First-principles data

Crystal, Space group, System, Method, Remark, Result, observed
LaRhP, P6_3/mmc, "(11-20) surface plane, 8.2 Å thin film", MS1, doubtful: it includes the strain energy of another functional's geometry, surface energy 1.31 J/m2, -
CdZn4Se4Te, Imm2, -, PBEsol, -, volume 24.5 Å3/atom, -
Sr2Rh2GeSi, P4mm, -, PBEsol+U, -, mean density of states in a window of roughly ±0.4 eV centred on EF 0.522 states/eV per atom, -
ordered PbS0.75Se0.25, Pmmn, -, PET-OMat-S (machine-learned potential), -, volume 27.8 Å3/atom, -
Ca2Rh4GaSn3, C222, "Pb-for-Sn substitution (4-fold site), 1/9 substitution", r²SCAN+rVV10, -, mean density of states in a window of roughly ±0.4 eV centred on EF 0.465 states/eV per atom, -
NiAs-type scandium monotelluride, -, "(11-20) surface plane, 18.2 Å thin film", WC, -, vacuum work function 3.45 eV, -
MgLaNi2Ga2, P-3m1, "(11-20) surface plane, 8.4 Å thin film", HSE12s, -, mean density of states in a window of roughly ±0.2 eV centred on EF 0.648 states/eV per atom, -
CoPd2, C2/m, "(001) surface, 17.8 Å film", HSE06, -, mean density of states in a window of roughly ±0.2 eV centred on EF 0.277 states/eV per atom; degree of spin polarisation around EF -27.55 %; maximum atom-resolved spin moment 2.452 μ_B, -
Ti4FeZn, P4/mmm, "neutral missing Fe atom, 24-atom supercell, referenced to the pure elements", r²SCAN+rVV10, -, E_form 1.41 eV, -
Fe6SiGe2, P-62m, "(10-10) surface plane, 22.3 Å thin film", PBEsol, -, vacuum work function 4.75 eV, -
CrGaSe3, Cmc2_1, -, r²SCAN+rVV10, -, volume 22.4 Å3/atom, CrGaSe3 (Pnma): volume = 23.41 Å³/atom (diffraction)
IrRh8, I4/mmm, -, PET-OMAD-S (machine-learned potential), -, modulus of rigidity (Hill average) 186.7 GPa; E_Hill 459.6 GPa; C11 552.0 GPa; C12 124.3 GPa; C13 179.9 GPa; C33 489.3 GPa, -
sodium oxide, P4_2/mnm, -, PBEsol, -, volume 16.6 Å3/atom, Na2O (Fm-3m): volume = 14.25 Å³/atom (diffraction)
Ni3AuInBi, P3m1, "(11-20) surface plane, 6.6 Å thin film", r2SCAN, -, mean nearest-neighbour (NN) spacing 2.596 Å; film thickness t from the outermost nuclear positions 5.203 Å; shortest interatomic distance d_min 2.507 Å, -
HfTi3P2, I4mm, -, PBEsol, -, volume 15.0 Å3/atom, -
PuH2, Fm-3m, "W substituting for Pu, 1 in 8", PBEsol, not the ground state, mean density of states in a window of roughly ±0.4 eV centred on EF 1.546 states/eV per atom; degree of spin polarisation around EF 85.63 %; total spin magnetic moment of the cell 39.78 μ_B; maximum atom-resolved spin moment 4.304 μ_B, -
Y3Ru2In, P4/mmm, "Zn-for-In substitution, 1/4 substitution", PBEsol, -, energy of substitution 0.52 eV, -
ScZrGe, P4/nmm, "(001) surface plane, 22.5 Å thin film", LDA, doubtful: it includes the strain energy of another functional's geometry, surface energy 1.10 J/m2, -
K2SnSe3, P-1, "neutral missing K atom (6-fold site), 36-site supercell", HSE06, -, theoretical width of the largest electronic gap close to EF 1.321 eV; theoretical energy gap between occupied and unoccupied states 1.321 eV; total spin magnetic moment of the cell 1 μ_B; maximum atom-resolved spin moment 0.305 μ_B, -
YTlSSe, P6_3mc, "Te-for-S substitution, 1/8 substitution", PBEsol, -, theoretical width of the largest electronic gap close to EF 1.218 eV; theoretical energy gap between occupied and unoccupied states 1.218 eV, -
Hf6Fe5Co, Immm, -, PBEsol, -, a-axis length 4.393 Å; cell parameter along the b axis 6.187 Å; cell parameter along the c axis 13.17 Å; density 13.07 g/cm^3; mean nearest-neighbour (NN) spacing 2.678 Å; shortest interatomic distance d_min 2.675 Å, -
FeCo4Al3, P4/mmm, "(110) surface plane, 10.0 Å thin film", LDA, -, total magnetic moment per atom 0.58 μB/atom, -
RbK2IrH6, Fm-3m, "neutral missing H atom, 30-atom supercell, referenced to the pure elements", HSE06, -, E_form 1.54 eV, -
GaAl4PAs4, Cm, "(010) surface plane, 4.0 Å thin film", r2SCAN, -, theoretical direct band gap 2.346 eV, -